Computed values

Crystal; Space group; Case; Functional; Remark; Work function [eV]; measured
L11 CuNi (11-20); -; 6.2 Å thin film; RPBE; -; 4.01; -
MnP-type RhGe (001); -; 13.0 Å thin film; rev-vdW-DF2; -; 4.71; -
cubic TiC (110); -; 6.1 Å thin film; GGA-PBE; -; 3.64; work function 3.7 eV ((110) face)
ordered W0.6Mo0.4 (010); Fmmm, no. 69; 4.4 Å thin film; GGA-PBEsol; -; 4.58; -
C49-TiSi2 (001); -; 3.6 Å thin film; GGA-PBEsol; -; 4.34; TiSi2 (Fddd): work function 4.53 eV (photoemission in ultrahigh vacuum)
Au4Cr (110); I4/m, no. 87; 4.6 Å thin film; GGA-PBE; -; 5.09; -
PtNi3Al4; Cmmm; (100) surface, 14.6 Å film; GGA-PBEsol; -; 4.33; -
RhTe2; Pa-3; (001) surface, 12.9 Å film; r²SCAN; -; 4.58; -
TiNiCdTe4; -; neutral point defect v_Cd in a sheet, 28-atom simulation cell; GGA-PBE; doubtful; 4.62; -
C40 WSi2 (0001); -; 11.0 Å thin film; WC; -; 4.36; WSi2 (I4/mmm): work function 4.7 eV (300 K)
AgCa (100); Cmcm, no. 63; 6.2 Å thin film; GGA-PBE; -; 3.27; -
GaAuS2; R3m, no. 160; freestanding sheet, 1L nanosheet; PBE+D3(BJ); doubtful; 4.25; -
AgAu3Pd2 (100); C2/m, no. 12; 4.6 Å thin film; LDA; -; 5.79; -
GaP; -; (0001)-oriented slab, ca. 13 Å thick, outermost gallium exchanged for boron; GGA-PBE; -; 3.90; -
hcp Ag (0001); P6_3/mmc, no. 194; 21.1 Å thin film; GGA-PBEsol; doubtful: the k-mesh, or the interpolation on it, may be too coarse; 4.57; Ag (phase not stated): work function 4.64 eV (one particular crystal face)
InNi2Zr2 (100); P4/mbm, no. 127; 7.1 Å thin film; GGA-PBEsol; -; 3.80; -
Au3Li; -; (111)-oriented slab, ~9 Å thick; vdW-DF-C09; -; 4.55; -
RhB (10-10); P6_3/mmc, no. 194; 11.6 Å thin film; GGA-PBE; -; 4.42; -
CoTi (110); Pm-3m, no. 221; 6.2 Å thin film; GGA-PBEsol; -; 4.26; -
GaAu (100); Pnma, no. 62; 15.5 Å thin film; LDA; -; 4.65; -
TiS; -; (11-20)-oriented slab, ca. 8 Å thick, outermost sulfur exchanged for selenium; LDA; doubtful; 4.00; -
AuLuGe (11-20); P6_3mc, no. 186; 4.3 Å thin film; GGA-PBE; -; 3.89; -
NiTaSi (110); F-43m, no. 216; 6.0 Å thin film; GGA-PBEsol; -; 4.76; -
TaC; -; (11-20)-oriented slab, ca. 11 Å thick, outermost carbon exchanged for phosphorus; GGA-PBEsol; -; 4.44; -